SG4 run on ordered Hf0.5Ti0.5O2 (I-4m2) finished: volume = 12.6 Å³/atom
PBEsol run on iron cyanamide (P-6m2) finished: volume = 9.7 Å³/atom; vs measured: FeCN2 (P63/mmc): volume 10.87 Å³/atom (293 K, diffraction)
r2SCAN+rVV10 run on Fe3SnTe2 (iron tin telluride) (P6_3/mmc) finished: volume = 21.3 Å³/atom
PBEsol run on ordered Ga0.5Al0.5P0.75Sb0.25 (R3m) finished: volume = 22.3 Å³/atom
PBEsol run on AuScO2 (gold scandium oxide) (R-3m) finished: volume = 13.6 Å³/atom
LDA run on TlSe-type indium(II) telluride finished: volume = 29.1 Å³/atom; vs measured: InTe (Fm-3m): volume 29.22 Å³/atom (diffraction)
MACE-MPA-0 (machine-learned potential) run on La3NiAl3Ge2 (P-62m) finished: volume = 22.1 Å³/atom
PBEsol run on In5AlN6 (indium aluminum nitride) (P3m1) finished: volume = 14.7 Å³/atom
HSE06 run on ordered Hg0.5Mg0.5Se0.5Te0.5 (Pmn2_1) finished: volume = 30.7 Å³/atom
r2SCAN run on ZrMoSn2S8 (C2/m) finished: volume = 23.3 Å³/atom
PET-OMat-S+D3(BJ) (machine-learned potential) run on C10H4N2S2 (P2_1/c), (010) biaxial strain, ε = +3% finished: volume = 12.5 Å³/atom; vs measured: unstrained C10H4N2S2 (P21/c): volume 12.86 Å³/atom (293 K, diffraction)
r2SCAN run on MoFe2B4 (molybdenum iron boride) (Immm) finished: volume = 8.3 Å³/atom; vs measured: volume 8.47 Å³/atom (diffraction)
MACE-MPA-0 (machine-learned potential) run on Ni2Pd2Au3In2 (P-1), P-1 order with 43% unlike pairs finished: volume = 16.3 Å³/atom
PBEsol run on HfRh3B (hafnium rhodium boride) (Pm-3m) finished: volume = 13.5 Å³/atom
PET-OMat-S (machine-learned potential) run on Sr-Ag-Au-Ga compound SrAg2AuGa4 (I4/mmm), under uniaxial strain of +1.2% in the [001] direction (remark: doubtful: it relaxed to a cell whose proportions differ from the given one's by over 8%) finished: volume = 21.9 Å³/atom
SevenNet-l3i5 (machine-learned potential) run on Ni-Cu compound Ni5Cu7 (Cmmm) finished: volume = 11.2 Å³/atom